Task: estimate the r²SCAN result for CoMnTi(1 0 3) (Imma, #74).
Answer: E_surf 2.35 J/m^2

Q: What does r2SCAN+rVV10 give for GaSr3Sb3 (P2_1/c, #14)?
A: The cell volume per atom is 33.6 Å^3/atom.
In the lab, GaSr3Sb3 (P21/c) shows a volume of 33.64 Å³/atom (diffraction).

Task: estimate the r2SCAN+U result for FeInV2O8 (Pnnm).
Answer: formation energy from the elements -2.13 eV per atom

Q: What does r²SCAN give for Al4Sc2Be2O11 (C2/c, #15)?
A: The cell volume per atom is 9.4 Å^3/atom.

Q: What does r²SCAN give for PtRu (P4/mmm, #123)?
A: The D_calc is 17.08 g cm⁻³, the energy relative to the most stable decomposition products is 11 meV atom⁻¹, the cohesion energy is 6.01 eV per atom and the DOS at the Fermi level is 0.89 per eV per atom.

Q: What does PBEsol give for BaZn2As2O8 (R-3, #148)?
A: The total magnetic moment per atom is 0.00 μB per atom.

Task: estimate the r²SCAN result for NbTaC (Pca2_1, #29).
Answer: bulk modulus K 265 GPa

Q: What does BEEF-vdW, on RPBE's structures give for Pt5YAs(0 0 1) (P4/mmm, #123)?
A: The adsorption energy ΔE_H calculated with the BEEF-vdW functional is -0.19 eV, the adsorption energy ΔE_O calculated with the BEEF-vdW functional is 1.62 eV and the BEEF-vdW adsorption energy difference (H minus O) is -1.82 eV.

Q: What does HSE06 give for Zn3Cu2SiS6 (Cm, #8)?
A: The calculated energy gap is 2.63 eV.

Task: estimate the r²SCAN result for Cu19As2 (P-3, #147).
Answer: D_calc 9.00 g cm⁻³, energy relative to the most stable decomposition products 24 meV atom⁻¹, cohesion energy 3.77 eV per atom and DOS at the Fermi level 0.24 per eV per atom

Q: What does HSEsol give for ordered ZnZr0.5Ti0.5N2 (P1, #1)?
A: The calculated energy gap is 2.59 eV.

Q: What does r²SCAN give for CoCuBe2 (P4/mmm)?
A: The maximum local magnetic moment is 1.12 μB, the μ_0M_s is 0.00 T, the magnitude of the spin polarisation P at the Fermi energy is 0.00 % and the energetic preference for ferromagnetism over the lowest-lying alternative ordering is -55 meV per magnetic atom.

Q: What does r2SCANh give for YAl3C3 (R3m)?
A: The total magnetic moment per atom is 0.00 μB per atom.

Q: What does r²SCAN give for Zn2AuCu2 (I4/mmm, #139)?
A: The D_calc is 11.17 g cm⁻³, the energy relative to the most stable decomposition products is 10 meV atom⁻¹, the cohesion energy is 2.95 eV per atom and the DOS at the Fermi level is 0.25 per eV per atom.

Q: What does r²SCAN give for FeCoBe4 (F-43m)?
A: The total magnetic moment per atom is 0.70 μB per atom.

Q: What does r²SCAN give for Au2ScCsSb2 (P6_3/mmc, #194)?
A: The D_calc is 7.73 g cm⁻³, the energy relative to the most stable decomposition products is -5 meV atom⁻¹, the cohesion energy is 3.47 eV per atom and the DOS at the Fermi level is 0.26 per eV per atom.